Task: estimate the r²SCAN result for Cs2NiTeO6 in P-3m1, No. 164 (at 8 GPa).
Answer: calculated smallest direct gap 1.976 eV

Task: estimate the evGW@r²SCAN result for C2N2 in Pbca (+1% biaxial strain in the (001) plane).
Answer: calculated smallest direct gap 10.04 eV

Q: What does RS-DDH give for CaSnCl4 in C2/m, No. 12 (+3.6% (100) biaxial strain, out-of-plane dimension fixed)?
A: The calculated smallest direct gap is 4.921 eV.

Task: estimate the HSE result for Mg2Pb2Zn3S7 in Cm.
Answer: calculated smallest direct gap 2.488 eV

Task: estimate the PBEsol+U result for CoAu3C6N6 in P-31m, No. 162.
Answer: calculated smallest direct gap 3.125 eV

Q: What does RS-DDH give for C6H14N4O4Te2 in P-1, No. 2?
A: The calculated smallest direct gap is 3.961 eV.

Q: What does r²SCAN give for CaAgTeF in P4/nmm, No. 129 (under uniaxial strain of -0.5% in the [001] direction)?
A: The calculated smallest direct gap is 1.843 eV.

Q: What does HSE give for InGaS3 in P61, No. 169 ((0001) biaxial strain, ε = +1%)?
A: The calculated smallest direct gap is 3.265 eV, the elastic strain energy is 0.612 meV/atom and the half-trace of the in-plane stress tensor (compression negative) is 0.505 GPa.
Experiment gives unstrained InGaS3 (P61) a band gap of 2.73 eV (imaging spectroscopic ellipsometry).

Task: estimate the HSE result for In3Ga2As3Sb2 in I-4m2, No. 119 (under uniaxial strain of -2.4% in the [100] direction).
Answer: calculated smallest direct gap 0.175 eV

Q: What does DSH give for C4H8N2O2Se in P-1, No. 2 (under uniaxial strain of +3% in the [010] direction)?
A: The calculated smallest direct gap is 5.204 eV.

Task: estimate the DD-r²SCANH result for CuCNS in P63mc (-4.5% uniaxial strain along [11-20], other dimensions held).
Answer: calculated smallest direct gap 4.210 eV
Measurements on CuCNS (rhombohedral beta-CuCNS, R3m) find a smallest direct gap of 3.84 eV (film, UV-vis absorption).

Q: What does r²SCAN give for Cu4Cd2SnSiS2Se6 in Cm?
A: The calculated smallest direct gap is 0.406 eV.